Cd2Sn3ZnO6 (Cm), F_i[0] defect, supercell size: 24 atoms, reference: pure elements; r2SCAN+D3(BJ); defect formation energy: -3.15 eV
AgAl7 (Fm-3m), Sn_Al defect (next to 2 Ag and 10 Al), on 1 of 28 sublattice sites; r2SCAN+D3(BJ); substitution energy: 0.85 eV
BeCd2SeTe2 (Imm2); PBEsol; lowest optical phonon at the zone centre (negative if imaginary): 31.43 cm⁻¹
(100)-oriented Rh5Ge2Si surface (Pbam), film thickness 13.4 Å; r2SCAN; density of states within about 0.2 eV of the Fermi level: 0.620 states/eV per atom
Ti4Rh8Ni3Pd (I4/mmm); r2SCAN; density: 10.01 g/cm³; mean distance to the nearest neighbour: 2.614 Å; lattice constant a: 7.688 Å; lattice constant c: 7.284 Å; mean distance from Ni to its 12 nearest neighbours: 2.660 Å; mean distance from Pd to its 12 nearest neighbours: 2.705 Å
(001)-oriented RuPt2 surface (I4/mmm), film thickness 5.8 Å; r2SCAN (remark: doubtful); density of states within about 0.2 eV of the Fermi level: 1.332 states/eV per atom
NbVC (P3m1), v_C[0] defect (next to 6 V), supercell size: 36 atoms, reference: pure elements; HSE06 (remark: doubtful: it includes the strain energy of another functional's geometry); defect formation energy: 3.44 eV
WMoNi2 (P4/mmm); HSEsol; density of states within about 0.4 eV of the Fermi level: 0.660 states/eV per atom
(100)-oriented IrPdGe2 surface (Pmn21), film thickness 7.3 Å; OFR2; density of states within about 0.2 eV of the Fermi level: 0.511 states/eV per atom
AsP5 (Cm); rev-vdW-DF2; energy of formation: 0.03 eV per atom
CeCoGeH (P4/nmm), (101) surface, 10.4 Å film; HSE06 (remark: doubtful: the gap is so narrow that the bands may be crossed or inverted); theoretical smallest direct gap: 0.213 eV
Bi2AsTe (R-3m), As_Bi[0] defect, supercell size: 32 atoms, reference: pure elements; r2SCAN (remark: doubtful: the cell, or its vacuum, may be too small for this result); defect formation energy: 0.30 eV
high-temperature hexagonal BaAl2O4, P_O defect (5-fold site), on 1 of 24 sublattice sites; r2SCAN+rVV10; substitution energy: 7.34 eV
LiAgAlGaS4 (I-4); PBEsol; volume: 20.2 Å³ per atom
La3Pt2Si4 (C2/m), neutral La vacancy (site 1 of 2), 27-atom cell; PBEsol; density of states within about 0.4 eV of the Fermi level: 0.599 states/eV per atom
NpFe2Si2 (I4/mmm), (100) surface, 7.8 Å film; PBEsol (remark: doubtful); work function: 4.29 eV
Pt2B (P63/mmc), Ta substituting for Pt, 1 in 16; LDA; density of states within about 0.4 eV of the Fermi level: 0.505 states/eV per atom
Mg4SnSiO8 (P3m1), V_Mg[0] defect (site 2 of 2), 42-site supercell; evGW@r2SCAN; theoretical widest gap near the Fermi level: 3.013 eV; theoretical gap between filled and empty levels: 1.896 eV
(001)-oriented Au2Al surface (Pnma), film thickness 17.7 Å; HSEsol; theoretical band gap: 0.00 eV [lab value: bulk Au2Al (phase not stated): band gap 0 eV (metallic, no gap)]
Hf2PtPdGe2 (Cm); HSE06; volume: 18.9 Å³ per atom
(010)-oriented InAlPSb surface (Cc), film thickness 17.0 Å; HISS+SOC; ionization potential: 5.50 eV
CsCl2 (I4/mmm), Ba substituting for Cs, 1 in 10; HSE06 (remark: doubtful: the cell's symmetry or starting geometry may have kept it from a lower structure); substitution energy: -2.70 eV
PrMnSi (P4/nmm); rev-vdW-DF2+U; density of states within about 0.2 eV of the Fermi level: 1.329 states/eV per atom; spin polarisation near the Fermi level: 41.37 %; largest spin moment on one atom: 2.327 μB [lab value: PrMnSi (Pmmn): ordered moment 2.86 μB (for Mn, 2 K, neutron powder diffraction)]
Fe11Si5 (Pm-3m), Bi_Fe defect (next to 8 Fe), on 1 of 22 sublattice sites; r2SCAN; density of states within about 0.4 eV of the Fermi level: 0.607 states/eV per atom; spin polarisation near the Fermi level: 21.20 %; net spin moment of the cell: 22.36 μB; largest spin moment on one atom: 2.962 μB